Simulation summary

When ordered Si0.5Ge0.5 (space group Cm, #8) (external pressure of 1 GPa) is calculated with DFT (PBE), the atomic volume is 21.8 Å^3/atom.

We ran GFN1-xTB (tight binding) on Co3Ni2Si10 (space group C2/m, #12) (uniaxial strain ε = -1% along [010]) and found that its atomic volume is 14.0 Å^3/atom.

Measurements on unstrained VC (Fm-3m) find a volume of 9.14 Å³/atom (diffraction). We ran r2SCAN meta-GGA on rock-salt VC (space group Fm-3m) (-0.8% biaxial strain in the (001) plane) and found that its atomic volume is 8.8 Å^3/atom.

When CuAu-ordered GaSb0.5As0.5 is calculated with MACE-MPA-0 (machine-learned potential), the atomic volume is 26.7 Å^3/atom.

We ran DFT-LDA on Mg2HgIn2Si (space group Pm, #6) and found that its atomic volume is 21.0 Å^3/atom.

In experiments on GaInO3 (P63/mmc), the volume is 11.42 Å³/atom (diffraction). We ran MACE-MPA-0 (machine-learned potential) on GaInO3 (space group Cm, #8) and found that its atomic volume is 12.7 Å^3/atom.

When FePb2SbO6 (space group P4/mmm, #123) (external pressure of 4 GPa) is calculated with DFT (PBE), the atomic volume is 12.9 Å^3/atom.

When ordered In0.5Ga0.5P0.5As0.5 (space group Cm, #8) (+1.5% (001) biaxial strain) is calculated with PET-OMat-S (machine-learned potential), the atomic volume is 25.5 Å^3/atom.

Measurements on unstrained Sr2ZnMoO6 (I4/m) find a volume of 12.46 Å³/atom (diffraction). When Sr2ZnMoO6 (space group Fm-3m, #225) (uniaxial strain ε = +1% along [001]) is calculated with CHGNet 0.3.0+D3(BJ) (machine-learned potential), the atomic volume is 12.8 Å^3/atom.

When NaZn4Bi2 (space group R-3m) is calculated with DFT (PBEsol), the atomic volume is 22.5 Å^3/atom.

When Ru3Ni5Ge2Si2 (space group P3m1) (+0.8% biaxial strain in the (0001) plane) is calculated with DFT (PBEsol), the atomic volume is 12.0 Å^3/atom.

We ran MACE-MPA-0 (machine-learned potential) on TiSi3C4 (space group P3m1, #156) (external pressure of 3 GPa) and found that its atomic volume is 11.1 Å^3/atom.

When LiNiO6Cl (space group P312, #149) is calculated with DFT (PBE), the atomic volume is 10.0 Å^3/atom.

When TiGeCSi (space group P3m1) is calculated with DFT (PBEsol), the atomic volume is 15.7 Å^3/atom.

When ordered Mg0.5Zn0.5S0.5Se0.5 (space group Pmm2, #25) is calculated with DFT (PBE), the atomic volume is 23.4 Å^3/atom.

Experiment gives CuInW2O8 (C2/c) a volume of 11.68 Å³/atom (diffraction). When CuInW2O8 (space group C2/c, #15) is calculated with DFT (PBEsol), the atomic volume is 11.5 Å^3/atom.